Calculated properties

Task: estimate the the study of a defect (r2SCAN+rVV10, along one configuration coordinate) result for P at the S position (P_S) in AlGaBeLi2S5 (C2).
Answer: width of the acceptor-related luminescence band at room temperature 0.51 eV and Huang–Rhys parameter S of the defect center 16.7

Task: estimate the r²SCAN result for Ca5Ge2Po2 (I41/acd).
Answer: rigidity modulus 29 GPa and Young's modulus E 70 GPa

Q: What does DD-r2SCANH with spin-orbit coupling give for Cd3HgTe4 (P-43m)?
A: The E_g^dir − E_g (DD-r2SCANH) is 0.00 eV.

Task: estimate the r2SCAN+U+rVV10 result for the (011) surface of NaCrF6 (P-1).
Answer: surface formation energy 0.2 J/m²

Task: estimate the r²SCAN result for Sc2SbSe (Pbam).
Answer: compression modulus 78 GPa

Task: estimate the r²SCAN result for Sc4Hf4C6Bi (P2/m).
Answer: total magnetic moment per atom 0.0 μB per atom

Task: estimate the r2SCAN+rVV10 result for PaK2Cl6 (P21/c).
Answer: atomic volume 31 A^3/atom

Q: What does r²SCAN give for ilmenite-type CuVO3 (R-3)?
A: The rigidity modulus is 38 GPa and the Young's modulus E is 106 GPa.

Task: estimate the GGA-PBEsol result for CrTa6TiP8 (Cmm2).
Answer: E_f -1.0 eV/atom

Task: estimate the r2SCAN+rVV10 result for a (111)-oriented Ga2In12MnMgLiAs16 surface (Fmm2).
Answer: surface formation energy 0.7 J/m²

Task: estimate the r2SCAN+rVV10 result for GaAsO3 (R-3).
Answer: rigidity modulus 31 GPa and Young's modulus E 77 GPa

Task: estimate the HSE06+D3 result for Cd4HgPd4Rh (R3m).
Answer: E_f -0.5 eV/atom

Task: estimate the r²SCAN result for Ga4Ag4HfSc7 (P-43m).
Answer: total magnetic moment per atom 0.1 μB per atom

Q: What does r2SCAN+rVV10 give for HgSr2Na2Po2Te (R-3m)?
A: The total magnetic moment per atom is 0.0 μB per atom.

Task: estimate the r2SCAN+D4 result for Zr2HfSe6 (P-3m1).
Answer: compression modulus 31 GPa

Q: What does GGA-PBEsol give for CaTlCsSi4O10 (P-1)?
A: The compression modulus is 56 GPa.

Task: estimate the r2SCANh result for Hf12PN15 (R3).
Answer: calculated E_g 1.8 eV

Task: estimate the r²SCAN result for ZnRu3 (Pbcm).
Answer: compression modulus 248 GPa

Q: What does r2SCAN+U give for sodium ferrate (Fd-3m)?
A: The E_f is -1.3 eV/atom.
When Na2FeO4 (phase not stated) is measured, the formation enthalpy is -251 kcal/mol.

Q: What does r²SCAN give for a (010)-oriented Si5O4N4 surface (Pca21)?
A: The surface formation energy is 2.7 J/m².

Task: estimate the r2SCAN+rVV10 result for Nb6Y3C4Te3 (P4/mmm) (no spin).
Answer: calculated E_g 0.0 eV

Q: What does r²SCAN give for a (20-1)-oriented Pt2Ni3 surface (P-1)?
A: The surface formation energy is 1.8 J/m².

Task: estimate the r²SCAN result for Fe2Tm2Br (P63/mmc).
Answer: area fraction of {0001} facets in the Wulff shape 56 %

Task: estimate the r2SCAN+rVV10 result for half-Heusler lithium zinc arsenide.
Answer: compression modulus 63 GPa

Task: estimate the r2SCAN+rVV10 result for a (100)-oriented aluminum monotelluride surface (C2/m).
Answer: surface formation energy 0.1 J/m²

Q: What does r²SCAN give for DyCaRbSe3 (P21/m)?
A: The E_f is -2.1 eV/atom.

Task: estimate the GGA-PBEsol result for Ti15S16 (Cm).
Answer: atomic volume 15 A^3/atom

Q: What does r2SCANh give for RhGa13In2O24 (P1)?
A: The calculated E_g is 2.3 eV.

Q: What does r2SCAN+rVV10 give for a (100)-oriented PdYSb surface (Pnma)?
A: The work function φ is 2.4 eV.

Q: What does r2SCAN+rVV10 give for a (110)-oriented zinc blende gallium antimonide surface (F-43m)?
A: The semilocal EA is 3.87 eV and the semilocal IP is 4.60 eV.
Experimentally, it has an electron affinity of 4.06 eV (single crystal, (110) face, photoelectric threshold minus gap) and an ionisation energy of 4.91 eV ((110) face).

Q: What does r²SCAN give for GaAuMo4N2 (P2/m)?
A: The total magnetic moment per atom is 0.0 μB per atom.

Task: estimate the r2SCAN+rVV10 result for CuRbTe (P63/mmc).
Answer: rigidity modulus 21 GPa and Young's modulus E 53 GPa